r²SCAN run on Bi3NaO4Br2 (space group #38) finished: atomic volume = 19.7 A^3/atom
GGA-PBE run on IrCa (space group #221) finished: atomic volume = 19.8 A^3/atom
r²SCAN run on Ir2USi2 (space group #129) finished: atomic volume = 16.8 A^3/atom [experimental value: volume 16.25 Å³/atom (diffraction)]
r²SCAN run on In2Ba3O5Se (space group #123) finished: atomic volume = 19.0 A^3/atom
GGA-PBE run on Ru2TbP2 (space group #139) finished: atomic volume = 15.8 A^3/atom
GGA-PBEsol run on ZrPbO3 (space group #46) finished: atomic volume = 14.1 A^3/atom [experimental value: ZrPbO3 (Pbam): volume 14.25 Å³/atom (300 K, diffraction)]
r²SCAN run on Zn3Ni4Co2 (space group #10) finished: atomic volume = 11.4 A^3/atom
GGA-PBE run on Ca2Ir (space group P42/mnm) finished: atomic volume = 30.9 A^3/atom
r²SCAN run on CaNd2Pd2 (space group C2/m) finished: atomic volume = 27.4 A^3/atom
GGA-PBEsol run on antiperovskite PbCa3O (space group #221) finished: atomic volume = 22.1 A^3/atom [experimental value: volume 22.77 Å³/atom (diffraction)]
r²SCAN run on C15 Laves phase Pt2Ba finished: atomic volume = 21.2 A^3/atom
r²SCAN run on CsAlF4 (space group P-62m) finished: atomic volume = 16.0 A^3/atom [experimental value: volume 16.12 Å³/atom (diffraction)]